First-principles data

With HSE06@PBE, we obtain for a sheet of BiSbSeTe2 (C2/m) (2 layers) an electron affinity (EA) of 4.3 eV. Calculations on arsenic replacing selenium in InGaSeTe (R3m) (under -2.4% of biaxial strain in the (0001) plane (on the ordered crystal's own axes), 1 in 7) with PBE+D3(BJ) yield a cell length a of 3.962 Å, a lattice constant c of 24.75 Å, a ⟨d⟩ from the doped site to its 3 NNs of 2.597 Å and a volume change per atom of -2.298 %. With r2SCAN, we obtain for a (010) slab of Pb3Se2Te (C2/m) (6.7 Å film) a work function Φ of 4.6 eV. In experiments on Ga (Cmce), the work function is 4.32 eV (polycrystal, photoelectric effect). Calculations on a (001) slab of Ga (Cmce) (7.0 Å film) with PBE yield a work function Φ of 4.1 eV. Calculations on a sheet of SnPb3O4 with MACE-MPA-0 (machine-learned potential) yield a formation energy per atom of -1.3 eV/atom. With PBEsol, we obtain for a (100) slab of ordered Ta0.5Nb0.5N (Imm2) (7.3 Å film) a N(E) within ~0.2 eV of EF of 0.525 states/eV per atom. With r2SCAN, we obtain for a (11-20) slab of HfTaC2 (R-3m) (8.0 Å film) a work function Φ of 3.6 eV. Calculations on a sheet of 3R-WS2 (1 layer) with r2SCAN+D3(BJ) yield an electron band mass of 0.30 m₀. Calculations on a sheet of TaPtS3Se with PBE (remark: doubtful) yield a work function Φ of 4.9 eV. Calculations on Li2AlGaC2 (P-4m2) with LDA yield an enthalpy of mixing ΔH_mix from the F-43m end members LiGaC and LiAlC of 1.509 meV per atom. Calculations on strontium replacing lanthanum in LaPd2Sb2 (P4/nmm) (1 in 6) with LDA yield a cell length a of 4.605 Å, a lattice constant c of 10.34 Å, a ⟨d⟩ from the doped site to its 18 NNs of 3.541 Å and a volume change per atom of 0.273 %. Calculations on a sheet of MoSSe (P-3m1) (4 layers) with PBE+D3(BJ) yield an electron affinity (EA) of 3.8 eV. Calculations on a (010) slab of LaAu (Cmcm) (17.0 Å film) with r2SCAN yield a mean NN distance of 3.141 Å, a film thickness t from the outermost nuclear positions of 14.58 Å and a minimum nearest-neighbour distance of 3.089 Å. Calculations on RbNa3Mg4F12 (Im-3m) with PBE yield an electron band mass of 0.54 m₀. Calculations on a (110) slab of WNi (P4/mmm) (9.4 Å film) with PBEsol yield a mean NN distance of 2.548 Å, a film thickness t from the outermost nuclear positions of 7.364 Å and a minimum nearest-neighbour distance of 2.492 Å. With PBE, we obtain for Sb substituting for Pb (site 1 of 3) in PbGe (P3m1) (1 in 12) a N(E) within ~0.4 eV of EF of 0.441 states/eV per atom. With PBE, we obtain for chromium replacing cobalt in CoNiF4 (Cmmm) (1 in 4) (remark: doubtful) a N(E) within ~0.4 eV of EF of 0.494 states/eV per atom, a spin polarisation in the vicinity of the Fermi level of -17.18 % and a maximum atom-resolved spin moment of 2.567 Bohr magnetons. With HSE06@PBE, we obtain for a neutral aluminum-on-boron antisite (4-fold site) in InB5Al2N8 (I-4m2) (32-atom cell) a calculated widest gap in the density of states around EF of 4.497 eV and a calculated energy gap between occupied and unoccupied states of 4.497 eV. With LDA, we obtain for Li2BrCl (P4/mmm) a bulk elastic modulus of 36 GPa. With PBEsol, we obtain for TiNbGe4 (F222) a N(E) within ~0.2 eV of EF of 0.345 states/eV per atom. Calculations on ordered Cd0.75Hg0.25Te (P-43m) with PET-MAD-S 1.6 (machine-learned potential) yield a Debye temperature from elastic wave velocities of 117.9 K. Calculations on a sheet of InSbSeTe2 (R3m) (3 layers) with HSE06 yield a calculated bandgap of 0.7 eV. Calculations on TiNbO4 (Cmmm) with PBE yield a volume per atom of 11 Å³ per atom. Calculations on S substituting for N in W3GaN (Pm-3m) (25% S) with PBE yield a N(E) within ~0.4 eV of EF of 0.446 states/eV per atom. Calculations on the (100) surface of KH2N (P42/ncm) (12.4 Å film) with PBE yield an IP of 3.5 eV. Experimentally, bulk SnSe2 (P-3m1) has a smallest direct gap of 1.62 eV (optical measurement). Calculations on a sheet of CdI2-type SnSe2 (2 layers) with HSEsol yield a calculated smallest valence-to-conduction band gap at the same k-point of 1.544 eV. With LDA, we obtain for selenium replacing arsenic in NaCl-type AlAs (1 in 27) (remark: doubtful) a N(E) within ~0.4 eV of EF of 0.326 states/eV per atom. As measured, Sc (P63/mmc) has a longitudinal speed of sound of 5.57 km/s (polycrystal, transducer transit time) and a transverse speed of sound of 3.07 km/s. As measured, Sc (α, P63/mmc) has a Poisson's ratio of 0.279. As measured, Sc (α, hcp, P63/mmc) has a Debye temperature of 345.3 K (at 0 K). With r2SCAN, we obtain for face-centered cubic Sc a VRH Poisson's ratio of 0.344, a longitudinal sound velocity vl (polycrystalline) of 5.018 km/s, a transverse sound velocity vt of the polycrystalline aggregate of 2.450 km/s and a Debye temperature from elastic wave velocities of 279.6 K. Calculations on the (11-20) surface of MgCdTe2 (P3m1) (4.6 Å film) with LDA (remark: doubtful: it includes the strain energy of another functional's geometry) yield a surface formation energy of 0.3 J/m^2. With PBEsol, we obtain for Au2In2SnSb (Pmm2) a N(E) within ~0.4 eV of EF of 0.403 states/eV per atom. With rSCAN, we obtain for ScGa3Al2N6 (Cm) (remark: doubtful: it includes the strain energy of another functional's geometry) a formation energy per atom of -1.1 eV/atom. With vdW-DF2, we obtain for neutral interstitial nitrogen in IrCu2 (P-3m1) (under -1.5% of biaxial strain in the (0001) plane ({111} on the underlying cubic axes), 27-atom cell, Cu-rich) (remark: doubtful: it includes the strain energy of another functional's geometry) a defect formation energy of 3.0 eV.